Computed values

TiSn3S7Se in P3m1 by PBE+D3(BJ) -> lattice parameter a 3.617 angstrom, c 23.33 angstrom
GeSi2 in P1, Sn substituting for Si (site 2 of 8), 1 in 16 by DFT (PBE) -> lattice parameter a 3.955 angstrom, b 6.526 angstrom, c 10.45 angstrom, doped-site bond distance d_avg, averaged over the 4 nearest neighbours 2.564 angstrom, relative change in mean atomic volume 2.630 %
YAgCs2Cl6 in Fm-3m, Ba substitutional on Y, 1 in 4 by DFT (PBEsol) -> lattice parameter a 10.67 angstrom, doped-site bond distance d_avg, averaged over the 6 nearest neighbours 2.932 angstrom, relative change in mean atomic volume 2.851 %
zinc-blende BiTl by DFT (r2SCAN) -> lattice parameter a 6.904 angstrom, theoretical density 8.345 g cm⁻³, avg. NN distance rNN 2.989 angstrom, minimum interatomic distance 2.989 angstrom
Ta2PdS3Se3 in Cm by PBE+D3(BJ) -> lattice parameter a 11.93 angstrom, b 3.290 angstrom, c 10.17 angstrom, theoretical density 7.389 g cm⁻³, avg. NN distance rNN 2.455 angstrom, interaxial angle β in the conventional cell 115.5 degrees
K3TaO8 in I-42m by DFT (PBEsol) -> lattice parameter a 6.796 angstrom, c 7.787 angstrom, theoretical density 3.936 g cm⁻³, avg. NN distance rNN 1.840 angstrom, mean separation ⟨d⟩ between potassium and its 4 closest neighbors 2.695 angstrom [measured: a = 6.8 Å (powder X-ray diffraction)]
NiSi in Pmmn by DFT (r2SCAN) -> lattice parameter a 2.966 angstrom, b 3.270 angstrom, c 4.668 angstrom, theoretical density 6.368 g cm⁻³, avg. NN distance rNN 2.334 angstrom, minimum interatomic distance 2.334 angstrom [measured: a = 3.027 Å (powder XRD, on the paper's own axes); NiSi (orthorhombic, Pnma): density = 5.92 g/cm³ (theoretical density)]
SnSSe in Cm by PBE+D3(BJ) -> lattice parameter a 13.00 angstrom, b 7.506 angstrom, c 5.921 angstrom, theoretical density 5.282 g cm⁻³, avg. NN distance rNN 2.638 angstrom, interaxial angle β in the conventional cell 90.29 degrees
FeSi-type ruthenium monosilicide in P213, Fe substitutional on Ru, 6.25% Fe by DFT (PBE) -> lattice parameter a 4.721 angstrom, doped-site bond distance d_avg, averaged over the 13 nearest neighbours 2.668 angstrom, relative change in mean atomic volume -0.980 %
ZrHf2Se6 in P-3m1 by PBE+D3(BJ) -> lattice parameter a 3.724 angstrom, c 18.20 angstrom
YRu2Si2 in I4/mmm by DFT (r2SCAN) -> lattice parameter a 4.167 angstrom, c 9.535 angstrom [measured: a = 4.158, c = 9.546 Å (ThCr2Si2-type body-centered tetragonal, quoted experimental structure)]
TiTa2C3 in P-3m1 by DFT (PBEsol) -> lattice parameter a 3.116 angstrom, c 7.600 angstrom, theoretical density 11.58 g cm⁻³, avg. NN distance rNN 2.194 angstrom, minimum interatomic distance 2.182 angstrom
ZnCdS2 in R3m, Al substitutional on Zn (site 2 of 2), 1 in 8 by DFT (r2SCAN) -> lattice parameter a 3.986 angstrom, c 39.58 angstrom, doped-site bond distance d_avg, averaged over the 4 nearest neighbours 2.325 angstrom, relative change in mean atomic volume 1.431 %
Ge2Sc2SeTe4 in Cm by DFT (r2SCAN) -> lattice parameter a 13.22 angstrom, b 5.830 angstrom, c 9.347 angstrom, theoretical density 5.345 g cm⁻³, avg. NN distance rNN 2.745 angstrom, interaxial angle β in the conventional cell 134.7 degrees
LuGdO3 in P3m1 by DFT (PBEsol) -> lattice parameter a 3.618 angstrom, c 5.746 angstrom
Fe4Co in I4/m by DFT (PBE) -> lattice parameter a 6.374 angstrom, c 2.848 angstrom, theoretical density 8.102 g cm⁻³, avg. NN distance rNN 2.459 angstrom, mean separation ⟨d⟩ between iron and its 8 closest neighbors 2.470 angstrom